Calculated properties

At the DFT-PBEsol level, the (100) facet of ordered In0.8Al0.2P0.8As0.2 in No. 119 (6.2-Å-thick slab) shows a surface energy of 0.8 J m⁻².

According to DFT-r2SCAN, the (10-10) facet of Rh2Ga2Ge in No. 164 (14.3-Å-thick slab) has a D(E) averaged from about 0.2 eV below to about 0.2 eV above EF of 0.497 states/eV per atom.

According to DFT-HSE06, W substituting for V in zircon-type ScVO4 in I41/amd (1 in 6) has a calculated largest energy gap near the Fermi level of 4.019 eV and a calculated ε(lowest unoccupied) − ε(highest occupied) of 0.000 eV. In the lab, undoped ScVO4 (I41/amd) shows an optical gap of 3.49 eV (77 K, lowest band of the luminescence excitation spectrum).

At the DFT-r2SCAN level, a (10-10) film of CrPdP (~11 Å thick, outermost Cr replaced by Mn) shows a work function of 4.1 eV.

At the r2SCAN+SOC level, a boron-on-sulfur substitution (B_S) in a sheet of CoTeS (1/12 substitution) (remark: doubtful: it includes the strain energy of another functional's geometry) shows a ΔE_sub of 2.5 eV.

At the DFT-PBEsol level, the (010) facet of tin sesquiselenide in No. 62 (4.0-Å-thick slab) shows a surface energy of 0.2 J m⁻².

At the r2SCAN+rVV10 level, a manganese-on-indium substitution (Mn_In) (site 2 of 2) in rhombohedral indium monoselenide (1/14 substitution) (remark: doubtful: the moment doesn't fit the electron count, so bands are partly filled on this k-mesh) shows a net spin magnetic moment per cell of 4.25 μB and a maximum local spin moment of 4.218 μB.

At the DFT-HSE06 level, scandium(III) telluride in No. 167 shows a volume of 30 Å^3/atom. In experiments on Sc2Te3 (Fddd), the volume is 29.41 Å³/atom (298 K, diffraction).

At the DFT-r2SCAN level, Cu substituting for Si (site 2 of 3) in HP2-SiS2 in P21/c (1 in 12) shows a ΔE_sub of 3.9 eV.

According to r2SCAN+rVV10, a sheet of ScSbS3 in No. 11 (layer count 2) has a calculated band gap of 0.9 eV.

According to DFT-HSE06, a cadmium-on-calcium substitution (Cd_Ca) in Ca2RhAgN in No. 123 (1/12 substitution) has a ΔE_sub of 1.9 eV.

At the HSE06+D3 level, a sheet of ordered InTe0.5Se0.5 in No. 164 (layer count 2) shows an ionization potential (IP) of 5.9 eV.

At the DFT-PBEsol level, rhombohedral chromium(III) selenide in No. 148 shows a D(E) averaged from about 0.4 eV below to about 0.4 eV above EF of 0.361 states/eV per atom, a spin polarisation in the vicinity of the Fermi level of 73.70 % and a maximum local spin moment of 2.981 μB. Experimentally, Cr2Se3 (R-3) has an ordered moment of 2.6 μB (for Cr, 6.5 K, quoted from the magnetic structure study of Adachi et al.).

According to DFT-HSE06, a lanthanum-on-zirconium substitution (La_Zr) in Sr2ZrPbO6 in No. 14 (1/4 substitution) has a calculated largest energy gap near the Fermi level of 3.277 eV, a calculated ε(lowest unoccupied) − ε(highest occupied) of 0.000 eV, a net spin magnetic moment per cell of 1 μB and a maximum local spin moment of 0.149 μB.

According to DFT-r2SCAN, a neutral Ti vacancy in Zr3Ti3Ge2Si in P31m (27-atom cell) has a D(E) averaged from about 0.4 eV below to about 0.4 eV above EF of 0.778 states/eV per atom.

At the r2SCAN+SOC level, Ga substituting for Au in Pd2Au in I4/mmm (1 in 9) shows a D(E) averaged from about 0.4 eV below to about 0.4 eV above EF of 1.002 states/eV per atom.

According to SevenNet-0 (machine-learned potential), PdPt5NiSn in No. 47 has a Debye temperature ΘD from the average sound velocity of 218.5 K.

At the DFT-r2SCAN level, Y5Pd4Ga in P4/mmm shows a length of lattice vector a of 3.514 Å and a c of 17.57 Å.

At the MACE-MPA-0 (machine-learned potential) level, the (010) facet of AgCu3Au4Sn4 in No. 12 (19.6-Å-thick slab) shows a surface energy of 0.5 J m⁻².

At the DFT-PBEsol level, a neutral Ru vacancy (next to 8 Al, 2 Co and 4 Ru) in NbRu3Co2Al4 in P4mm (40-atom cell, from the pure elements) shows a defect formation enthalpy ΔHf of 1.6 eV.

According to SevenNet-0 (machine-learned potential), the (10-10) facet of MnAl6Si2 in No. 189 (5.9-Å-thick slab) has a surface energy of 0.7 J m⁻².

At the HISS level, Ni4Al in No. 87 shows a D(E) averaged from about 0.2 eV below to about 0.2 eV above EF of 0.449 states/eV per atom.

According to DFT-r2SCAN, MgCd3Te2Se2 in Cmm2 has a polycrystalline shear wave velocity of 1.697 km s⁻¹ and a Debye temperature ΘD from the average sound velocity of 180.1 K.

According to r2SCAN+rVV10, CuCr5Se8 in No. 119 has a D(E) averaged from about 0.4 eV below to about 0.4 eV above EF of 0.275 states/eV per atom, a spin polarisation in the vicinity of the Fermi level of 89.68 % and a maximum local spin moment of 3.412 μB.

According to HISS, the (11-20) facet of Y2CuAl3 in No. 156 (6.6-Å-thick slab) (remark: doubtful: it includes the strain energy of another functional's geometry) has a surface energy of 1.4 J m⁻².

According to DFT-r2SCAN, a neutral interstitial oxygen atom (O_i) in YAlSi in No. 157 (periodic cell with 27 atoms) has a D(E) averaged from about 0.4 eV below to about 0.4 eV above EF of 0.368 states/eV per atom.

At the DFT-r2SCAN level, the (110) facet of MoPd8 in No. 139 (17.4-Å-thick slab) shows a work function of 4.8 eV.

According to DFT-HSE06, the (101) facet of rubidium hexachlorotellurate in No. 87 (17.7-Å-thick slab) has an E_vac − E_CBM of 3.1 eV.

At the MACE-MPA-0 (machine-learned potential) level, Sn5Te6 in No. 12 shows a lowest zone-center optical phonon frequency (negative if imaginary) of 21.89 1/cm.

At the PBEsol+DMFT level, neutral sulfur on the chromium site (S_Cr) in Cr2AgS4 in No. 141 (periodic cell with 28 atoms) shows a long-time d-shell moment in the paramagnet (maximum over sites) of 3.071 μB and a largest unscreened (instantaneous) d-shell local moment of 3.307 μB.

According to HSE06+BSE, the (110) facet of beryllium hydride in No. 122 (5.6-Å-thick slab) has a binding energy of the lowest Q = 0 exciton of 2.432 eV and an energy of the lowest optically active exciton of 3.227 eV.

At the DFT-HSE06 level, the (010) surface of Ca2HfPbO6 in P21/c (11.6 Å film) shows a calculated band gap of 3.4 eV.